Cs2HfI6 (space group Fm-3m) | DFT-PBE | arithmetic mean of the Voigt and Reuss shear moduli: 3.63 GPa | Young's modulus (Voigt–Reuss–Hill average): 9.26 GPa | elastic modulus C11: 10.38 GPa | elastic modulus C12: 5.10 GPa | elastic modulus C44: 4.50 GPa
IrCo3GeSi3 (space group R3, rhombohedral), at a pressure of 4.5 GPa | DFT-PBEsol | lowest q = 0 optical phonon frequency ν_opt (minus sign if imaginary): 148.2 cm-1
Hf2S3Se, sheet | HSE06@PBE | calculated Eg (direct): 1.937 eV
Al (space group Fm-3m) | PBE+D3(BJ) | average volume per atom: 16 Å³ per atom [observed: volume = 16.41 Å³/atom (diffraction)]
ZrSnSe4 (space group P-4m2, tetragonal) | PET-OMAD-S (machine-learned potential) | average volume per atom: 25 Å³ per atom
Zn3S2Se (space group P3m1, trigonal) | Stillinger-Weber (force field) | average volume per atom: 21 Å³ per atom
MgCdZn2O4 (space group P3m1, trigonal), under uniaxial strain of -1% in the [1-100] direction | DFT-PBEsol | calculated Eg (direct): 0.395 eV
SrCuSb (space group P63/mmc, hexagonal) | MACE-MPA-0 (machine-learned potential) (remark: without LO-TO splitting) | highest Γ-point phonon frequency: 162 cm-1
Ga2PAs (space group Cm, monoclinic), +3.6% biaxial strain parallel to (010) | DFT-PBEsol | maximum distance from P to its first-shell neighbors: 2.448 Å | εzz (z normal to the (010) plane): -1.511 %
KAlMo2O8 (space group P-3m1, trigonal), -1.2% biaxial strain parallel to (0001) | DFT-PBE (remark: doubtful) | effective mass of electrons: 3.52 m_0
InGaO3 (space group C2/m, monoclinic) | DFT-r2SCAN | effective mass of electrons: 0.21 m_0
cubic BaSnO3 (space group Pm-3m, cubic), +1% strain along [001], no Poisson relaxation | CHGNet 0.3.0+D3(BJ) (machine-learned potential) | strain-induced change in total energy: 1.060 meV atom⁻¹ | uniaxial stress (tension positive): 2.318 GPa
CsLiH4SO5 (space group Cm), -1.5% biaxial strain in the (001) plane | DFT-PBE | strain-induced change in total energy: 1.249 meV atom⁻¹ | average in-plane stress (tensile positive): -0.755 GPa
gamma-Ge3N4 (space group Fd-3m, cubic), +2% biaxial strain parallel to (111) | PBE+D3(BJ) | calculated band gap: 1.8 eV
VSnS4 (space group P3m1) | LDA+U | net magnetization: 0.2 μB/atom
Y3InN4 (space group R-3m), -2.4% uniaxial strain along [0001] | LAK | calculated band gap: 1.5 eV